Simulation summary

1. gray tin (Sn): RPBE (remark: without LO-TO splitting) highest zone-center phonon frequency 171 cm-1; vs expt.: Sn (diamond cubic (alpha-Sn), Fd-3m): highest zone-centre phonon 198 cm⁻¹ (film, 300 K, Raman spectroscopy)
2. TiSi3C4 (P-4m2, No. 115): GFN1-xTB (tight binding) lowest optical phonon at the zone centre (negative if imaginary) 152.1 cm⁻¹
3. CdMnSeTe (R3m), +2% uniaxial strain along [0001]: DFT-LDA (remark: not the ground state; doubtful: the gap is so narrow that the bands may be inverted) hole mass (harmonic mean over directions) 0.127 m_e
4. NbVNi6 intermetallic (C2/m, No. 12), -2% [001] uniaxial strain: vdW-DF-C09 volume 11.3 Å³/atom
5. FeSi-type RuSi (P213), +2% biaxial strain in the (001) plane: PET-MAD-S 1.6 (machine-learned potential) lowest optical phonon at the zone centre (negative if imaginary) 131.0 cm⁻¹
6. rock-salt MgSe (Fm-3m): DFT (PBE) volume 20.8 Å³/atom
7. Sr2TiPbO6 (P4/mmm): DFT (PBEsol) density 6.480 g/cm³, mean distance to the nearest neighbour 2.140 Å, lattice constant a 4.078 Å, lattice constant c 8.109 Å, mean distance from the Pb site to its 6 nearest neighbours 2.082 Å
8. vanadium niobium tantalum oxide VNb2TaO8 (P2/m, No. 10), (100) in-plane biaxial strain of -0.5%: DFT (PBE) spin polarisation near the Fermi level 33.92 %
9. MgZn7Se8 (Pm): SevenNet-l3i5 (machine-learned potential) shear modulus (Hill average) 19.37 GPa, Young's modulus (Hill average) 51.96 GPa
10. Ge3Si3N8 (C2, No. 5), (001) in-plane biaxial strain of +3%: DFT (PBEsol) lattice constant a 9.646 Å, lattice constant b 6.837 Å, lattice constant c 6.622 Å, density 4.523 g/cm³, mean distance to the nearest neighbour 1.782 Å, shortest distance from Si to its first shell of neighbours 1.736 Å
11. magnesium lead zinc sulfide MgPbZnS3 (Imm2, No. 44), 6 GPa: DFT (PBE) volume 19.2 Å³/atom
12. tin silicide Sn3Si (R3m, No. 160): DFT (r2SCAN) (remark: doubtful) density of states within about 0.2 eV of the Fermi level 0.035 states/eV per atom
13. fcc Fe (Fm-3m, No. 225): PBE+rVV10L elastic constant C12 151.1 GPa, elastic constant C44 192.3 GPa, largest spin moment on one atom 1.000 μB, Poisson's ratio (Hill average) 0.223, longitudinal speed of sound in a polycrystal 6.818 km/s, transverse speed of sound in a polycrystal 4.069 km/s; vs expt.: C12 122 GPa (γ (fcc), single crystal, 1428 K, adiabatic, approximate), C44 77 GPa (fcc, 1428 K), ordered moment 0.7 μB (γ (fcc), for Fe, approximate, metastable γ-Fe at low temperature); Fe (Im-3m): transverse speed of sound 3.22 km/s (soft iron); Fe (bcc, Im-3m): Poisson's ratio 0.3; Fe (phase not stated): longitudinal speed of sound 5950 m/s (polycrystal, 293 K, isotropic, unbounded solid)
14. potassium bismuth niobium oxide K2BiNbO6 (Fm-3m, No. 225), 2 GPa: DFT (PBE) (remark: doubtful) hole mass (harmonic mean over directions) 1.491 m_e
15. LiBiTiSnO6 (R3): HSEsol calculated band gap 3.41 eV
16. aluminum niobium oxide AlNbO4 (Pnc2, No. 30), (100) in-plane biaxial strain of -1.5%: MACE-MPA-0 (machine-learned potential) energy relative to the unstrained cell 5.099 meV/atom, mean in-plane stress, positive in tension -5.321 GPa
17. SiC (P63/mmc): PBEsol+D3 density of states within about 0.2 eV of the Fermi level 0.119 states/eV per atom
18. Mo3WS5Se3 (Pm, No. 6): GW (G0W0 from PBE) calculated band gap 1.12 eV
19. Mn6FeNi7 intermetallic (P4/mmm, No. 123), (001) in-plane biaxial strain of -3%: PW91 net magnetic moment 2.16 μB/atom
20. tantalum vanadium nitride TaVN2 (Cm, No. 8): DFT (r2SCAN) density 9.167 g/cm³, mean distance to the nearest neighbour 1.916 Å, lattice constant a 12.55 Å, lattice constant b 3.096 Å, lattice constant c 5.306 Å, β of the conventional cell 114.0 °
21. barium nickel tungsten oxide Ba2NiWO6 (Fm-3m, No. 225): DFT (PBE) largest spin moment on one atom 1.646 μB; vs expt.: ordered moment 2.3 μB (perovskite, for Ni, neutron diffraction)
22. GeSiCSn (R3m, No. 160): r2SCAN+rVV10 calculated band gap 0.00 eV
23. GeSi4C5 (R3m, No. 160): DFT (PBE) volume 10.8 Å³/atom
24. hafnium zirconium titanium nitride HfZr3Ti2N6 (Cm, No. 8): DFT (PBEsol) formation energy -1.88 eV/atom
25. tantalum phosphide TaP2 (C2/m, No. 12): DFT (PBE) (remark: doubtful: it includes the strain energy of another functional's geometry) formation energy -0.69 eV/atom
26. ZrCdO2Se (P4/mmm, No. 123): MACE-MPA-0 (machine-learned potential) volume 19.1 Å³/atom
27. Sn2Pb3S2Se3 (R-3m, No. 166), (10-10) in-plane biaxial strain of +3%: DFT (PBE) lattice constant a 4.243 Å, lattice constant c 54.18 Å, density 6.664 g/cm³, mean distance to the nearest neighbour 3.015 Å, shortest distance from Sn to its first shell of neighbours 2.920 Å, longest distance from Sn to its first shell of neighbours 3.069 Å
28. zinc hafnium tin oxide Zn2HfSnO6 (R3, No. 146), (10-10) in-plane biaxial strain of -0.8%: DFT (PBE) lattice constant c 14.29 Å, density 7.411 g/cm³, mean distance to the nearest neighbour 2.006 Å, shortest distance from Hf to its first shell of neighbours 2.053 Å, longest distance from Hf to its first shell of neighbours 2.152 Å, strain normal to the (10-10) plane 0.580 %
29. SnGeTe2 (R-3m, No. 166), (0001) in-plane biaxial strain of +3.6%, no out-of-plane cell relaxation: DFT-LDA lowest optical phonon at the zone centre (negative if imaginary) -77.59 cm⁻¹
30. indium gallium aluminum nitride InGa5Al2N8 (I-4m2, No. 119), (001) in-plane biaxial strain of +0.5%: DFT (PBEsol) hole mass (harmonic mean over directions) 0.423 m_e, energy relative to the unstrained cell 0.400 meV/atom, mean in-plane stress, positive in tension 1.186 GPa
31. In3As2Sb (P2/m, No. 10): rev-vdW-DF2 calculated band gap 0.00 eV
32. nickel indium tin oxide NiIn2SnO6 (P-6m2, No. 187), (0001) in-plane biaxial strain of +3.6%, no out-of-plane cell relaxation: DFT (PBEsol) (remark: doubtful) energy relative to the unstrained cell 32.87 meV/atom